We ran DSH on Lu substituting for In in delafossite AgInO2 in R-3m (1 in 7) and found that its theoretical widest gap near the Fermi level is 2.595 eV and its theoretical gap between filled and empty levels is 2.595 eV. Measurements on undoped AgInO2 (R-3m) find an optical gap of 1.9 eV (optical onset).

When tetragonal ordered NbMo0.5W1.5CrN2 in I4mm is calculated with PBEsol, the volume is 11.7 Å³ per atom.

When the (110) surface of AgCu7 in P4/mmm (3.7 Å film) is calculated with EAM (force field), the surface energy is 1.28 J/m².

When substitutional P on the Te site (site 1 of 5) in monoclinic Cd5ZnSeTe5 in Cm (1 out of 15) is calculated with r2SCAN+D3(BJ)-ATM, the substitution energy is 1.51 eV.

We ran r2SCAN on a neutral vacant Rh site (site 2 of 3) in tetragonal calcium rhodium indium antimonide (Ca2Rh4InSb3) in P-4m2 (simulation box of 30 atoms) and found that its density of states within about 0.4 eV of the Fermi level is 0.560 states/eV per atom.

When substitutional W on the Mo site in tetragonal ordered Ta0.5Nb0.5Mo in P4/mmm (doped with 12.5% tungsten) is calculated with HSE06, the density of states within about 0.4 eV of the Fermi level is 0.631 states/eV per atom.

We ran HLE16 on rhombohedral cesium beryllium phosphide (Cs4BeP2) in R-3m and found that its hole mass (harmonic mean over directions) is 2.077 m_e.

We ran r2SCAN on the (100) surface plane of tetragonal Fr2TaOCl5 in I4mm (film thickness 3.5 Å) and found that its surface energy is 0.13 J/m².

When YPt5Pd2 in Pbam is calculated with HSE06, the density of states within about 0.4 eV of the Fermi level is 0.691 states/eV per atom.

We ran HSE06 on NaZnAsO4 in I-4 and found that its theoretical smallest direct gap is 5.128 eV.

We ran TM on the (101) surface plane of tetragonal Ti-Cr compound Ti2Cr in I4/mmm (film thickness 5.8 Å) (remark: doubtful: it includes the strain energy of another functional's geometry) and found that its surface energy is 2.80 J/m².

We ran r2SCAN+rVV10 on substitutional Na on the vanadium site in zircon-type LuVO4 (1 out of 6) and found that its substitution energy is 13.32 eV.

When the (001) surface plane of delta-NbNi3 (film thickness 9.0 Å) is calculated with mTASK (remark: doubtful: the run may have ended in a false, metastable or unconverged electronic or spin state), the density of states within about 0.2 eV of the Fermi level is 0.622 states/eV per atom.

We ran PET-OMat-S (machine-learned potential) on substitutional La on the Ba site in tetragonal Ba-Mg-Ag-Ga compound BaMg2AgGa in I4mm (1 out of 5) (remark: doubtful: it relaxed to a cell whose proportions differ from the given one's by over 8%) and found that its substitution energy is -0.22 eV.

We ran HSE06 on a neutral H interstitial in Pb3CdSSe3 in P1 (32-atom cell, from the pure elements) (remark: doubtful: it includes the strain energy of another functional's geometry) and found that its defect formation energy is 1.31 eV.

When a freestanding sheet of orthorhombic InSbSe3 in Cmc21 (1L) is calculated with SCAN, the electron affinity is 4.70 eV.

We ran LDA on a sheet of Hf3ZrS8 in R-3m (1 layer) and found that its ionization potential is 6.54 eV.

When V4W3Cr in P4/mmm is calculated with HSE06 (remark: doubtful: it includes the strain energy of another functional's geometry), the energy of formation is 0.06 eV per atom.

We ran TM on monoclinic Ba2C2Cl in C2/c and found that its energy of formation is -0.91 eV per atom.

We ran PBEsol on the (101) surface of CaScAu4 in P4/mmm (13.3 Å film) and found that its theoretical band gap is 0.00 eV.

We ran HSE06 on hexagonal Ag-Zn compound Ag4Zn3 in P6/mmm and found that its energy of formation is 0.00 eV per atom.

When tetragonal Ba-Sr-Zn compound BaSr2Zn in P4mm is calculated with PBEsol, the density of states within about 0.2 eV of the Fermi level is 1.029 states/eV per atom, the shear modulus (Hill average) is 11.35 GPa, the Young's modulus (Hill average) is 27.69 GPa, the elastic constant C11 is 35.84 GPa, the elastic constant C12 is 5.50 GPa and the elastic constant C13 is 9.88 GPa.

We ran HSE06 on substitutional Ce on the La site in hexagonal La2Ni2GeAs in P-6m2 (1 out of 8) (remark: doubtful: it includes the strain energy of another functional's geometry) and found that its substitution energy is 0.04 eV.

We ran PBEsol+DMFT on orthorhombic hafnium niobium carbide (HfNb3C4) in Cmmm and found that its largest lasting moment of a d shell in the paramagnet is 0.070 μB and its largest instantaneous moment of a d shell is 1.651 μB.